[DFT-HSE06] Zn3LaP3 (No. 62): calculated direct band gap = 0.73 eV, calculated Eg^SOC = 0.54 eV [lab value: Zn3LaP3 (hexagonal ScAl3C3-type, P63/mmc): band gap = 0.4 eV (powder, UV-Vis diffuse reflectance)]
[DFT-HSE06] KCmSe2 (No. 166): calculated direct band gap = 2.78 eV, calculated Eg^SOC = 2.62 eV
[DFT-HSE06] C11H10BF2IN2 (No. 2): calculated direct band gap = 2.38 eV, calculated Eg^SOC = 2.34 eV, calculated SOC-corrected minimum direct gap = 2.37 eV
[DFT-HSE06] garnet-type V3Sc2Na3O12: calculated direct band gap = 4.80 eV, calculated Eg^SOC = 4.80 eV
[DFT-HSE06] Rb3NaAu2P2 (Pm): calculated direct band gap = 1.41 eV, calculated Eg^SOC = 1.27 eV, calculated SOC-corrected minimum direct gap = 1.35 eV
[DFT-HSE06] UTl2KCl6 (No. 12): calculated direct band gap = 2.06 eV
[DFT-HSE06] Sr2CaBN3 (P4/mmm): calculated direct band gap = 1.71 eV, calculated Eg^SOC = 1.68 eV
[DFT-HSE06] hexagonal terbium(III) hydroxide (remark: 4f levels left out): calculated direct band gap = 5.49 eV
[DFT-HSE06] TcCaO3 (No. 62): calculated direct band gap = 2.63 eV
[r²SCAN+U] NbTaMnO6 (No. 18): calculated direct band gap = 2.78 eV, calculated Eg^SOC = 2.72 eV
[r²SCAN+rVV10] Cu(SCN)2 (P-1): calculated direct band gap = 0.90 eV [lab value: band gap = 1.3 eV (triclinic chain structure, powder, diffuse reflectance)]
[DFT-HSE06] BaMoO4 (C2/m): calculated direct band gap = 5.40 eV, calculated Eg^SOC = 5.39 eV [lab value: BaMoO4 (I41/a): band gap = 4.43 eV (Urbach fit of absorption edge); BaMoO4 (scheelite, I41/a): optical gap = 4.3 eV (powder, solid-state synthesis at 900 C, crystallite size 154 nm, UV-Vis absorption)]
[DFT-HSE06] NbK2F6 (No. 136): calculated direct band gap = 2.42 eV
[DFT-HSE06] AlAgCs2Sb2 (No. 72): calculated direct band gap = 0.72 eV, calculated Eg^SOC = 0.53 eV, calculated SOC-corrected minimum direct gap = 0.58 eV
[DFT-HSE06] NpRb2Cs3O6 (No. 12): calculated direct band gap = 3.26 eV, calculated Eg^SOC = 2.88 eV, calculated SOC-corrected minimum direct gap = 2.90 eV
[DFT-HSE06] C4H8Br2CuN2O4 (No. 15): calculated direct band gap = 3.02 eV
[DFT-HSE06] K3TlPa2Te6 (C2/m): calculated direct band gap = 1.62 eV
[DFT-HSE06] AgCrHfS4 (P2/m): calculated direct band gap = 1.79 eV, calculated Eg^SOC = 1.72 eV
[GW (G0W0@r²SCAN)] BiSbTe3 (No. 10): calculated direct band gap = 0.66 eV, renormalisation factor Z at the valence-band maximum = 0.76, Z factor at the conduction band edge = 0.77
[DFT-HSE06] MnTe2S6 (No. 12): calculated direct band gap = 0.48 eV, calculated Eg^SOC = 0.24 eV
[DFT-HSE06] KBOF2 (No. 14): calculated direct band gap = 8.11 eV, calculated Eg^SOC = 8.11 eV
[DFT-HSE06] OsLa6NaI12 (No. 148): calculated direct band gap = 1.15 eV
[r²SCAN+rVV10] TiBa4As4 (No. 137): calculated direct band gap = 0.96 eV
[DFT-HSE06] ScCrO2Cl2 (Pmm2): calculated direct band gap = 3.74 eV
[DFT-HSE06] C14H12B2O4 (P21/c): calculated direct band gap = 3.41 eV, calculated Eg^SOC = 3.24 eV
[DFT-HSE06] PtMnLi4O6 (No. 5): calculated direct band gap = 3.31 eV, calculated Eg^SOC = 3.04 eV
[DFT-HSE06] MnF5 (No. 57): calculated direct band gap = 2.28 eV
[DFT-HSE06] ZrLaBaN3 (No. 11): calculated direct band gap = 1.73 eV, calculated Eg^SOC = 1.73 eV
[DFT-HSE06] SnSrOTe (No. 57): calculated direct band gap = 1.77 eV, calculated Eg^SOC = 1.58 eV, calculated SOC-corrected minimum direct gap = 1.58 eV
[DFT-HSE06] AuCuF6 (No. 14): calculated direct band gap = 1.41 eV, calculated Eg^SOC = 1.10 eV
[DFT-HSE06] V2NaAsO8 (No. 12): calculated direct band gap = 4.33 eV, calculated Eg^SOC = 3.99 eV
[DFT-HSE06] pyrite-type osmium ditelluride: calculated direct band gap = 0.55 eV, calculated Eg^SOC = 0.33 eV, calculated SOC-corrected minimum direct gap = 0.33 eV